Simulation summary

ZrSSe (No. 11) was studied in GW (G0W0@r²SCAN), where its calculated smallest direct gap equals 1.688 eV.
Within rev-vdW-DF2, MgZn₄S₃Te₂ (No. 44) (+2% uniaxial strain along [100]) is found to have a calculated smallest direct gap of 1.045 eV.
Within hybrid DFT (HSE06), AlB2N2P (I-4m2) (at 20 GPa) is found to have a calculated smallest direct gap of 2.157 eV.
In₅Al₂Sb₇ (No. 119) was studied in r²SCAN+SOC, where its calculated smallest direct gap equals 0.306 eV.
Within evGW@r²SCAN, Mg₅CdZn₂O₈ (No. 123) (at 10 GPa) is found to have a calculated smallest direct gap of 5.959 eV.
Ag₂In₂S₃Se (No. 5) was studied in r²SCAN+SOC, where its calculated smallest direct gap equals 0.717 eV.
Sr₂CP₂BrI (No. 8) was studied in DFT (PBEsol), where its calculated smallest direct gap equals 1.509 eV.
ordered W₀.₂₅Mo₀.₇₅Te₂ (No. 44) was studied in GW (G0W0@r²SCAN), where its calculated smallest direct gap equals 1.344 eV.
Within RS-DDH, CaBiAsO₆ (No. 149) (+0.5% biaxial strain in the (11-20) plane) is found to have a calculated smallest direct gap of 4.138 eV.
Within hybrid DFT (HSE06), Ga8PAs7 (R3m) is found to have a calculated smallest direct gap of 1.495 eV.
Within r²SCAN+D3(BJ), CuAlCOCl₄ (No. 2) (+0.5% uniaxial strain along [100]) (remark: doubtful: the cell may not be fully relaxed) is found to have a calculated smallest direct gap of 4.063 eV.
Within BEEF-vdW, CsKPdCl4 (Pmmm) (-1.5% biaxial strain in the (001) plane) is found to have a calculated smallest direct gap of 1.441 eV.
BiSeCl (No. 160) was studied in DFT (LDA), where its calculated smallest direct gap equals 1.192 eV.
CsPbBr₃ (No. 167) (+3% biaxial strain in the (0001) plane) was studied in evGW0@r²SCAN, where its calculated smallest direct gap equals 3.337 eV.
HfSnO₄ (No. 119) was studied in DD-PBE0, where its calculated smallest direct gap equals 6.086 eV.
SiH₃Br (No. 36) (at 4 GPa) was studied in rVV10, where its calculated smallest direct gap equals 4.280 eV.
AgAlS2 (P-4m2) was studied in CAM-B3LYP, where its calculated smallest direct gap equals 5.634 eV. Experiment gives AgAlS2 (I-42d) a band gap of 3.19 eV (the energy of the direct band-edge exciton, at 300 K, by thermoreflectance spectroscopy, on a single crystal).
Within HISS, SiO₂ (No. 5) (-0.8% biaxial strain in the (010) plane) is found to have a calculated smallest direct gap of 8.490 eV. Experiment gives unstrained SiO2 (P42/mnm) an optical gap of 8.75 eV (single crystal, 290 K, optical absorption threshold).
Within LC-ωPBE, K₂NaLiSe₂ (No. 115) (on the lattice of K2NaLiS2) is found to have a calculated smallest direct gap of 8.799 eV.
Within r²SCAN-L, CdAs₂O₆ (No. 162) is found to have a calculated smallest direct gap of 2.762 eV.
SrZrO₃ (No. 62) was studied in HISS, where its calculated smallest direct gap equals 6.196 eV.
Al5P4As (I-4) (at 1 GPa) was studied in hybrid DFT (HSE06), where its calculated smallest direct gap equals 2.656 eV.
Within HSE12s, FrYTe₂ (No. 194) (on the lattice of FrScTe2) is found to have a calculated smallest direct gap of 2.207 eV.
Within M06, ordered Mg₀.₇₅Cd₀.₂₅O (No. 47) is found to have a calculated smallest direct gap of 5.210 eV.